Formula; Space group; expt.; Theory; Result
alpha-Cr; -; a = 2.88 Å; HSE06+D3; lattice constant a 2.995 Å
cubic elpasolite Cs2KMnF6; -; -; B3LYP; formation energy -3.02 eV/atom
B1 CsF; -; formation enthalpy = -553.4 kJ/mol (298.15 K, evaluated thermochemical data); vdW-DF-cx; formation energy -2.76 eV/atom
cubanite (CuFe2S3); Pnma; a = 6.231, b = 11.117, c = 6.467 Å (single crystal, 293 K, single-crystal X-ray diffraction, on the paper's own axes); B3LYP; "lattice constant a 6.412 Å; lattice constant b 11.372 Å; lattice constant c 6.614 Å"